Q: What does DFT-r2SCAN give for Fe2P-type dipalladium silicide?
A: The D_calc is 9.45 g/cm³, the signed distance to the hull of all other phases (positive above) is -102 meV atom⁻¹, the cohesive energy of the solid is 4.97 eV atom⁻¹ and the D(E_F) is 0.19 per eV per atom.
In the lab, it shows a density of 9.59 g/cm³.

Task: estimate the r²SCAN+rVV10 with independent particles and HSE06's gap, at long wavelengths result for InSn2I5 (I4/mcm).
Answer: independent-particle birefringence Δn in the long-wavelength limit 0.112 and independent-particle refractive index in the long-wavelength limit 2.79

Q: What does r²SCAN, of the electrons alone, at long wavelengths give for Tl3InCl4 (Pmm2)?
A: The n_max − n_min is 0.178 and the refr. index is 2.259.

Q: What does r²SCAN+rVV10 give for K1 Na1 O5 Ti2 (Cm, monoclinic)?
A: The atomic volume is 14.6 Å³/atom.

Q: What does DFT-r2SCAN give for potassium tetrasilicate (P6_3/m, hexagonal)?
A: The D_calc is 3.08 g/cm³, the signed distance to the hull of all other phases (positive above) is -6 meV atom⁻¹ and the cohesive energy of the solid is 5.93 eV atom⁻¹.
Experimentally, K2Si4O9 (phase not stated) has a density of 2.335 g/cm³.

Task: estimate the r²SCAN+rVV10 result for Na1 O8 S2 Sc1 (C2/m, monoclinic).
Answer: calculated bandgap 4.68 eV

Task: estimate the phonons alone in r²SCAN, at 300 K result for Ir1 Rh1 Sc2 (P4/mmm, tetragonal).
Answer: r2SCAN electron mean free path at 300 K 56.6 nm

Q: What does r²SCAN+rVV10 give for pentastrontium chloride tris(phosphate) (P6_3/m, hexagonal) (remark: without LO-TO splitting)?
A: The maximum zone-center phonon frequency (no LO-TO splitting) is 1105 cm^-1.

Q: What does r²SCAN+rVV10 give for LaY2IrI3 (P21/m)?
A: The free-carrier plasma frequency along the direction where it is highest is 2.05 eV and the ω_p,mid/ω_p,min is 1.6.

Q: What does phonons alone in r²SCAN, at 300 K give for K7 Rb1 Sn1 Zn1 (P3m1, trigonal)?
A: The r2SCAN electron mean free path at 300 K is 47.2 nm.

Task: estimate the r²SCAN, of the electrons alone, at long wavelengths result for Ag1 Cd1 Se2 Tl1 (P2/m, monoclinic).
Answer: n_max − n_min 0.116 and refr. index 3.040

Q: What does DFT-r2SCAN give for BaFe2As2 (I4/mmm)?
A: The atomic volume is 21.5 Å³/atom.
When BaFe2As2 (I4/mmm) is measured, the volume is 20.43 Å³/atom (293 K, diffraction).